Computed values

compound & space group & case & functional & result & observed \\
\hline
Fe5Pt4Ni & Pmmm & - & DFT-PBEsol & enthalpy of formation -0.18 eV atom⁻¹ & - \\
ZrGe2 & P6222 & - & PET-OMat-S (machine-learned potential) & K_0 104 GPa & - \\
In2Se5 & Cc & under uniaxial strain of -2% in the [100] direction & HLE16 & conduction-band effective mass 0.64 m_e & - \\
BaScTi2O6 & P4/mmm & - & DFT-PBEsol & density of states within about 0.2 eV of the Fermi energy 0.369 states/eV per atom; spin polarization near E_F 12.87 %; maximum site-projected spin moment 0.130 μ_B & - \\
C3H2F6O4S2 & P2_1 & under 2 GPa & MACE-MPA-0+D3(BJ) (machine-learned potential) & atomic volume 12.0 A^3/atom & C3H2F6O4S2 (P21) at ambient pressure: volume = 13.13 Å³/atom (294 K, diffraction) \\
Mg3WPt12 & P4/mmm & - & TPSS & density of states within about 0.4 eV of the Fermi energy 0.673 states/eV per atom & - \\
Sc6RuSe2 & P-62m & constrained to the Sc6RuTe2 lattice & SCAN & density of states within about 0.2 eV of the Fermi energy 1.008 states/eV per atom & - \\
RbNa5As2 & Immm & -0.5% biaxial strain in the (010) plane & DFT-HSE06 & theoretical E_gap 0.35 eV & - \\
MnWCo3 & Cc & constrained to the TaWCo3 lattice & HISS & theoretical E_gap 0.00 eV & - \\
Ta4Pd & I4/m & under 7.5 GPa & r2SCAN+SOC & density of states within about 0.2 eV of the Fermi energy 0.830 states/eV per atom & - \\
Lu2Br5 & P2_1/m & under uniaxial strain of +1.5% in the [010] direction & r2SCAN+D3(BJ) & atomic volume 28.3 A^3/atom & - \\
Ca2Ti2SnO8 & C2/m & under uniaxial strain of -3% in the [001] direction & DFT-HSE06 & theoretical E_gap 4.81 eV & - \\